First-principles data

- orthorhombic Te3O4 in Pmmm, No. 47, at 6 GPa: PBE+D3(BJ) calculated VBM–CBM gap 0.2 eV
- BiSb3Te6, 2D sheet: DFT (PBEsol) calculated VBM–CBM gap 0.5 eV
- hexagonal GaN in P6_3/mmc, No. 194: DFT (PBE) (remark: without LO-TO splitting) highest phonon wavenumber at q = 0 (without LO–TO splitting) 576 cm⁻¹ [observed: GaN (F-43m): highest zone-centre phonon = 552 cm⁻¹]
- cubic ordered HgSe0.25S0.75 in P-43m, No. 215: DFT (PBEsol) calculated VBM–CBM gap 0.0 eV
- tetragonal Cs2Cu2TiSe4 in P4_2/mcm, No. 132, at 0.5 GPa: r²SCANh calculated VBM–CBM gap 2.2 eV
- InGaSSe in P-6m2, -0.75% biaxial strain in the (0001) plane: PBE+D3(BJ) mean atomic volume 25 Å^3/atom
- h-ScN in P6_3/mmc, No. 194: DFT (PBEsol) (remark: without LO-TO splitting) highest phonon wavenumber at q = 0 (without LO–TO splitting) 502 cm⁻¹ [observed: ScN (Fm-3m): highest zone-centre phonon = 340.7 cm⁻¹ (film, spectroscopic ellipsometry)]
- monoclinic Cu2ScAlO4 in C2/m, No. 12, +1% uniaxial strain along [010]: DFT (PBEsol) strain energy Es 0.607 meV per atom, applied uniaxial stress (σ > 0 for tension) 1.966 GPa
- TiSiC2 in P3m1, at 6 GPa: PET-MAD-S 1.6 (machine-learned potential) mean atomic volume 11 Å^3/atom
- rhombohedral CdMgSn2O6 in R3, No. 146, -2.4% biaxial strain in the (11-20) plane: DFT (PBE) directionally averaged hole effective mass (harmonic mean) 2.186 mₑ, strain energy Es 10.37 meV per atom, mean in-plane stress (negative in compression) -5.706 GPa
- trigonal WMoRh3Al7 in P312, No. 149: MACE-MPA-0 (machine-learned potential) bulk elastic modulus 159 GPa
- TiWAl6 in C2/m: EAM (force field) (remark: doubtful: it relaxed to a cell whose proportions differ from the given one's by over 8%; without LO-TO splitting) highest phonon wavenumber at q = 0 (without LO–TO splitting) 288 cm⁻¹
- SrVSb2 in I4/mmm, on the lattice of SrVBi2: optB88-vdW net magnetization 0.7 Bohr magnetons per atom
- trigonal NbWS3Te in P3m1, No. 156: DFT-LDA calculated VBM–CBM gap 0.0 eV
- monoclinic Al3As2Sb in Cm, No. 8, +1% biaxial strain in the (001) plane: DFT (r2SCAN) mean atomic volume 25 Å^3/atom
- cubic Rb2PdAgF6 in Fm-3m, No. 225: r²SCAN+SOC electronic density of states near the Fermi level (within about 0.2 eV) 0.401 states/eV per atom